Computed values

SbGaO3 [R3m]; DFT-LDA; computed lowest direct bandgap: 3.291 eV
akimotoite (magnesium metasilicate), -1.5% uniaxial deformation along [1-100]; PET-OMAD-S (machine-learned potential); cell volume per atom: 8.8 Å3/atom [observed: unstrained MgSiO3 (R-3): volume = 8.75 Å³/atom (diffraction)]
YSc4N5 [R-3m, rhombohedral]; r2SCAN meta-GGA; lattice parameter along the a axis: 3.246 Å; length of lattice vector c: 39.76 Å; ρ: 4.652 g/cm^3; mean NN distance: 2.286 Å
Al5As4Sb [Imm2, orthorhombic], +2.4% biaxial strain parallel to (001); r²SCAN50; computed band-gap energy: 3.63 eV
Ti2VIr2CoAl2 [P-4m2], P-4m2 order with 100% unlike pairs; BEEF-vdW; computed band-gap energy: 0.00 eV
Cu2FeAlO4 [P-31m, trigonal]; DFT (PBEsol) (remark: doubtful); ΔHf: -1.57 eV per atom
Pd3Se2 [R32]; DFT (PBEsol); ΔHf: -0.30 eV per atom
Sn3Pb3STe5 [Cm, monoclinic]; WC; ΔHf: -0.40 eV per atom
Al4SbAs3 [Amm2, orthorhombic]; MACE-MPA-0 (machine-learned potential); shear modulus (VRH average): 30.52 GPa; Hill-averaged Young's modulus: 80.08 GPa; Poisson's ratio (Hill): 0.312; HV (empirical estimate): 4.609 GPa; longitudinal acoustic velocity (polycrystalline average): 5.411 km/s; transverse elastic wave velocity in the polycrystal: 2.829 km/s
tantalum disulfide [Fmm2, orthorhombic], lattice parameters set to TaSe2 values; HSE06+D3(BJ); computed band-gap energy: 0.00 eV
Ba2GeS3 [C2/c, monoclinic], lattice parameters set to Sr2GeS3 values; HSE03; lowest photon energy hν with α ≥ 10 μm⁻¹: 2.911 eV; power reflection coefficient at 589 nm: 22.87 %; refractive index at 589 nm: 2.833; k (589 nm): 0.000; refractive index at 193 nm: 1.565; k (193 nm): 1.482
Sc3Y2Ga2N7 [R3m], on the lattice of Sc3In2Ga2N7; DFT (PBEsol) (remark: doubtful: the gap is so narrow that the bands may be inverted); CBM effective mass: 0.31 m_e
CoC4N2H4Br2 [Cmmm, orthorhombic]; HSE06 hybrid DFT (remark: doubtful); hole eff. mass (directional harmonic avg.): 0.957 m_e
aluminum telluride [I41md, tetragonal]; r2SCAN meta-GGA; CBM effective mass: 0.40 m_e
ZnGaNO [Pca21, orthorhombic]; r2SCAN meta-GGA; lowest photon energy hν with α ≥ 10 μm⁻¹: 3.510 eV; refractive index at 193 nm: 2.421; k (193 nm): 0.784
InAl4As4Sb [I-4m2], on the lattice of GaAl4As4Sb; HSE06 hybrid DFT; computed band-gap energy: 1.70 eV
NiAgBi4 [P4/mmm, tetragonal]; r²SCAN+rVV10; computed band-gap energy: 0.00 eV
MgZnMo2O8 [P2], +2.25% shear strain between [010] and [001]; HSE06@PBE; computed band-gap energy: 4.22 eV
Cu2NiO2 [C2/c, monoclinic], ↑↓↑↓ spin order; DFT (PBEsol) (remark: doubtful); ΔE with respect to the FM-start solution: 44.09 meV per Ni atom
CdBe4S2Se3 [I-4m2, tetragonal]; DFT (PBEsol); lowest zone-center optical phonon frequency (negative if imaginary): 47.66 cm⁻¹
EuPt4Ag [F-43m, cubic]; HSE06 hybrid DFT (remark: not the ground state); computed band-gap energy: 0.00 eV
PtPd2Au [P4/mmm, tetragonal], +1% biaxial strain parallel to (001); PBEsol+DMFT; computed band-gap energy: 0.00 eV
Pb2VO4 [I4/mmm]; DFT (PBEsol); electronic density of states near the Fermi level (within about 0.2 eV): 0.323 states/eV per atom; spin polarisation of the electronic states near the Fermi level: 86.60 %; maximum local spin moment: 0.775 μ_B
CH4N2O [Pnma, orthorhombic], at 4 GPa; HSE06+D3 (remark: doubtful: two programs disagree under rVV10); lattice parameter along the a axis: 6.710 Å; cell length b: 7.106 Å; ΔV/V: -15.69 %
MgZn2Hg2Te5 [Cm, monoclinic]; DFT (PBEsol); CBM effective mass: 0.05 m_e
2H-tantalum ditelluride [P63/mmc, hexagonal]; r²SCAN+rVV10; electronic density of states near the Fermi level (within about 0.2 eV): 0.891 states/eV per atom
LaNaSeSO8 [P3m1]; TPSSh; computed lowest direct bandgap: 5.263 eV
thiourea (CH4N2S) phase VI [Pnma, orthorhombic]; r²SCAN+D3(BJ); CBM effective mass: 1.87 m_e
Ca5Au4Mg [P4/mmm], +2.4% uniaxial strain along [001], other dimensions held; HSE06 hybrid DFT; computed band-gap energy: 0.00 eV
Sn2InTe4 [P2/m, monoclinic]; HISS; computed band-gap energy: 0.00 eV
Rb2HfClBr5 [I4mm, tetragonal]; TASK; computed lowest direct bandgap: 4.517 eV
MnNiSi [P63/mmc], at 1.5 GPa; HSE06 hybrid DFT; computed band-gap energy: 0.00 eV